First-principles data

| Compound | Space group | Case | measured | Theory | Remark | Result |
|---|---|---|---|---|---|---|
| MoReSe4 | - | sheet | - | rev-vdW-DF2 | - | E_vac − EF 4.5 eV |
| GaGeSbTe4 | I-4m2 | - | - | r2SCAN meta-GGA | doubtful: it includes the strain energy of another functional's geometry | enthalpy of formation 0.0 eV atom⁻¹ |
| TiHfLaKO₆ | F4̄3m | at 3 GPa | - | r2SCAN meta-GGA | - | a-axis lattice constant 7.957 Å; ρ_calc 6.598 g/cm³; nearest-neighbor distance averaged over all atoms 2.125 Å; minimum distance from Ti to its nearest neighbors 1.941 Å; largest Ti–ligand distance in the first coordination shell 1.941 Å; volumetric strain -1.510 % |
| Zn2Sb | P4/nmm | - | - | LDA (VWN) | - | density of states within about 0.2 eV of the Fermi energy 0.362 states/eV per atom |
| europium monoxide | Fm3̄m | -1% uniaxial strain along [111] | unstrained EuO (rock salt, Fm-3m): ordered moment = 6.9 μB (for Eu) | LAK | - | avg. Fermi velocity vF 1.380 10⁵ m/s; maximum atom-resolved spin moment 6.474 μ_B; energy relative to the unstrained structure 0.869 meV/atom; uniaxial stress (tension positive) -1.340 GPa |
| In₂Ag₉Au | P4/mmm | -2.4% biaxial strain in the (100) plane | - | MACE-MPA-0 (machine-learned potential) | - | energy relative to the unstrained structure 4.859 meV/atom; average in-plane normal stress (+ tensile, − compressive) -1.898 GPa |
| SnAs | Fm-3m | on the lattice of SnP | - | DFT (PBEsol) | - | density of states within about 0.2 eV of the Fermi energy 0.274 states/eV per atom; avg. Fermi velocity vF 16.37 10⁵ m/s |
| Ga₂MnRu | P4/mmm | at 6 GPa | - | DFT (PBE) | - | mean atomic volume 13 Å^3/atom |
| Ru₄Ni₃ | C2/m | - | - | DFT-LDA | - | density of states within about 0.2 eV of the Fermi energy 1.127 states/eV per atom |
| Mn2CuAuIn8 | P422 | - | - | DFT (PBEsol) | doubtful: it includes the strain energy of another functional's geometry | enthalpy of formation 0.0 eV atom⁻¹ |
| B2 RuNb | - | - | volume = 16.14 Å³/atom (diffraction) | DFT-LDA | - | mean atomic volume 15 Å^3/atom |
| Al₂NP | R3m | +1.6% uniaxial strain along [1-100] | - | PET-OMat-S (machine-learned potential) | - | lowest optical-branch frequency at the BZ center (negative for an imaginary mode) 149.8 cm^-1 |
| GeBi₂Te₄ | - | 2D sheet | - | PW91 | - | electron affinity 4.2 eV |
| Os₂HoGe₂ | I4/mmm | - | - | MACE-MPA-0 (machine-learned potential) | - | bulk modulus B 151 GPa |
| NbRuPb₂O₆ | P4/mmm | - | - | DFT (PBEsol) | doubtful: it includes the strain energy of another functional's geometry | enthalpy of formation -1.7 eV atom⁻¹ |
| Si₂CGe | P3m1 | - | - | PET-OMat-S (machine-learned potential) | - | mean atomic volume 16 Å^3/atom |
| hafnium diboride | P6/mmm | on the lattice of NbB2 | - | WC | - | density of states within about 0.2 eV of the Fermi energy 0.098 states/eV per atom |
| InAgTi₂ | P4mm | - | - | DFT (PBEsol) | - | density of states within about 0.2 eV of the Fermi energy 0.991 states/eV per atom; avg. Fermi velocity vF 2.587 10⁵ m/s |
| HfZrTa2Se8 | P2/m | - | - | PBE+D3(BJ) | - | density of states within about 0.4 eV of the Fermi energy 0.366 states/eV per atom |
| Zr2TiSnTe8 | P2/m | - | - | DFT (PBEsol) | doubtful: it includes the strain energy of another functional's geometry | enthalpy of formation -0.6 eV atom⁻¹ |
| ordered Mg₀.₅Cd₀.₅SnO₃ | R3 | +3% biaxial strain in the (0001) plane | - | DFT (PBE) | - | calculated lowest direct bandgap 1.372 eV |
| lithium antimonate | R3̄ | -3% biaxial strain in the (11-20) plane | - | DFT (PBE) | - | average electron effective mass 0.43 m_e |
| Pb₃Si₂C | I4̄m2 | - | - | DFT-LDA | - | density of states within about 0.2 eV of the Fermi energy 0.228 states/eV per atom; Hill-averaged shear modulus GH 26.62 GPa; E_VRH 69.70 GPa; single-crystal elastic constant C11 94.98 GPa; single-crystal elastic constant C12 40.50 GPa; single-crystal elastic constant C13 47.58 GPa |
| PbCs₂Se₃ | Cmcm | - | - | DFT (PBE) | - | calculated bandgap energy 0.0 eV |
| ordered Sn₀.₆Ge₀.₄ | P4/mbm | - | - | DFT (PBEsol) | doubtful: it includes the strain energy of another functional's geometry | enthalpy of formation 0.1 eV atom⁻¹ |
| NbBiCa₂O₆ | P4/mmm | - | - | r2SCAN meta-GGA | doubtful | density of states within about 0.2 eV of the Fermi energy 0.139 states/eV per atom |
| cubic rhenium trioxide | - | at 15 GPa | ReO3 (Pm-3m) at ambient pressure: volume = 13.02 Å³/atom (diffraction) | AM05 | - | mean atomic volume 13 Å^3/atom |
| BiRbO₂ | R3̄m | - | - | DFT (PBE) | - | ρ_calc 7.084 g/cm³; nearest-neighbor distance averaged over all atoms 2.581 Å; a-axis lattice constant 3.661 Å; cell parameter along the c axis 19.78 Å; mean distance d_avg of the 6 nearest atoms from the Rb site 2.930 Å |
| Ti₄C₃N | Pm3̄m | - | - | PET-OMat-S (machine-learned potential) | without LO-TO splitting | highest optical phonon frequency at Γ 594 cm^-1 |
| ilmenite-type manganese metagermanate | R3̄ | - | - | rev-vdW-DF2+U | - | magnetic moment per atom 0.0 μB/atom |
| ordered Sn₀.₅Si₀.₅O₂ | F4̄3m | - | - | DFT (PBEsol) | - | calculated lowest direct bandgap 2.953 eV |
| tellurium-I | - | +0.5% uniaxial strain along [1-100] | - | SevenNet-0+D3(BJ) (machine-learned potential) | doubtful: this method may have relaxed the cell to another structure than the given one | energy relative to the unstrained structure 0.016 meV/atom; uniaxial stress (tension positive) 0.043 GPa |